compound	symmetry	measured	theory	volume [Å3/atom]
Rb<sub>2</sub>MnCl<sub>6</sub>	Fm-3m	volume 26.45 Å³/atom (diffraction)	r²SCAN+U+rVV10	25.8